Computed values

[r²SCAN] AsCu3O2Se2 [C2]: density ρ = 5.894 g/cc, nearest-neighbor distance averaged over all atoms = 1.994 angstrom, unit cell dimension a = 12.54 angstrom, b = 5.467 angstrom, cell length c = 3.919 angstrom, interaxial angle β in the conventional cell = 107.2 deg
[DSH] CsKAu2Se2 [Amm2]: calculated band-gap energy = 3.5 eV
[HSE] NiRuSc2 [P4/mmm], pressurized to 20 GPa: lowest optical phonon frequency at Γ (imaginary shown as negative) = 170.2 cm-1
[MACE-MPA-0 (machine-learned potential)] As4BGa2In [R3m]: lowest optical phonon frequency at Γ (imaginary shown as negative) = 37.72 cm-1
[MN15-L] Al2NbO8Ta [Imm2]: hole effective mass (harmonic mean over directions) = 1.712 mₑ
[r²SCAN] AuBi2Ga [R3m], pressurized to 1.5 GPa: lowest optical phonon frequency at Γ (imaginary shown as negative) = 22.79 cm-1
[GGA-PBEsol] AgGa2Ni2 [P-3m1]: bulk modulus K = 136 GPa
[DFT-LDA] scheelite GeO4Zr: volume = 10 Å^3/atom [experiment: volume = 10.41 Å³/atom (diffraction)]